{"formula": "Mn3CrSe8", "sg": "R-3m", "xc": "DFT (PBEsol)", "ρ(300 K) [uOhm cm]": 120.0}
{"formula": "nickel monoboride", "sg": "Cmcm, #63", "xc": "r2SCAN meta-GGA", "ρ(300 K) [uOhm cm]": 9.7, "measured": "resistivity 50 μΩ cm (298 K)"}
{"formula": "CuAl2-type iron digermanide", "xc": "DFT (PBEsol)", "ρ(300 K) [uOhm cm]": 45.0, "measured": "resistivity 72 μΩ cm (single crystal, in the basal plane, 295 K, AC resistance bridge)"}
{"formula": "BMg8Rh4", "sg": "Fd-3m, #227", "xc": "r2SCAN meta-GGA", "ρ(300 K) [uOhm cm]": 31.0}
{"formula": "C14 Laves phase CsNa2", "xc": "r2SCAN meta-GGA", "ρ(300 K) [uOhm cm]": 35.0}
{"formula": "CuInPr", "sg": "P-62m, #189", "xc": "r2SCAN meta-GGA", "ρ(300 K) [uOhm cm]": 67.0}
{"formula": "Al8Fe4Y", "sg": "I4/mmm, #139", "xc": "DFT (PBEsol)", "ρ(300 K) [uOhm cm]": 22.0}
{"formula": "Zr4C3N", "sg": "Pm-3m", "xc": "r2SCAN meta-GGA", "ρ(300 K) [uOhm cm]": 17.0}
{"formula": "FePt5", "sg": "Cmmm, #65", "xc": "DFT (PBEsol)", "ρ(300 K) [uOhm cm]": 14.0}
{"formula": "P2Sc3Te", "sg": "P6_3/mmc, #194", "xc": "r2SCAN meta-GGA", "ρ(300 K) [uOhm cm]": 19.0}
{"formula": "tungsten mononitride", "sg": "Cm, #8", "xc": "PBEsol+SOC", "ρ(300 K) [uOhm cm]": 28.0}
{"formula": "C3Hf4N", "sg": "Pm-3m, #221", "xc": "r2SCAN meta-GGA", "ρ(300 K) [uOhm cm]": 14.0}
{"formula": "BaPd5", "sg": "P6/mmm, #191", "xc": "r2SCAN meta-GGA", "ρ(300 K) [uOhm cm]": 27.0}
{"formula": "Hf2Pd", "sg": "I4/mmm, #139", "xc": "r2SCAN meta-GGA", "ρ(300 K) [uOhm cm]": 17.0}
{"formula": "MnMo4Ta5", "sg": "P4/mmm, #123", "xc": "PBEsol+SOC", "ρ(300 K) [uOhm cm]": 5.4}
{"formula": "Pd2Si", "sg": "P-62m", "xc": "r2SCAN meta-GGA", "ρ(300 K) [uOhm cm]": 22.0, "measured": "resistivity 30 μΩ cm (single crystal, high-purity bulk)"}
{"formula": "hexagonal YPdAl", "sg": "P-62m", "xc": "r2SCAN meta-GGA", "ρ(300 K) [uOhm cm]": 34.0}
{"formula": "CdPd2Sm2", "sg": "P4/mbm, #127", "xc": "r2SCAN meta-GGA", "ρ(300 K) [uOhm cm]": 42.0}
{"formula": "BiIn3Te2", "sg": "I4/mmm, #139", "xc": "PBEsol+SOC", "ρ(300 K) [uOhm cm]": 25.0}
{"formula": "La7Rh3", "sg": "P6_3mc, #186", "xc": "r2SCAN meta-GGA", "ρ(300 K) [uOhm cm]": 300.0}
{"formula": "HfTi3N4", "sg": "Pm-3m", "xc": "r2SCAN meta-GGA", "ρ(300 K) [uOhm cm]": 21.0}
{"formula": "Au4Al3", "sg": "I4/mmm", "xc": "r2SCAN meta-GGA", "ρ(300 K) [uOhm cm]": 18.0}
{"formula": "Al2Er3Ni6", "sg": "Im-3m, #229", "xc": "r2SCAN meta-GGA", "ρ(300 K) [uOhm cm]": 56.0}
{"formula": "Co4MnNb", "sg": "F-43m, #216", "xc": "DFT (PBEsol)", "ρ(300 K) [uOhm cm]": 38.0}
{"formula": "anti-Th3P4-type La4Sb3", "xc": "r2SCAN meta-GGA", "ρ(300 K) [uOhm cm]": 190.0}
{"formula": "Sc4RhGa12", "sg": "Im-3m", "xc": "r2SCAN meta-GGA", "ρ(300 K) [uOhm cm]": 23.0}
{"formula": "Au2In3Mg3Rh", "sg": "P-62m, #189", "xc": "r2SCAN meta-GGA", "ρ(300 K) [uOhm cm]": 14.0}
{"formula": "La4RhIn12", "sg": "Im-3m", "xc": "r2SCAN meta-GGA", "ρ(300 K) [uOhm cm]": 30.0}
{"formula": "MoAl5", "sg": "P6322", "xc": "r2SCAN meta-GGA", "ρ(300 K) [uOhm cm]": 12.0}
{"formula": "BFe4Lu", "sg": "P6/mmm, #191", "xc": "DFT (PBEsol)", "ρ(300 K) [uOhm cm]": 32.0}
{"formula": "In2Ir", "sg": "Fddd, #70", "xc": "PBEsol+SOC", "ρ(300 K) [uOhm cm]": 53.0}
{"formula": "BaPd2P2", "sg": "P4/mmm", "xc": "r2SCAN meta-GGA", "ρ(300 K) [uOhm cm]": 17.0}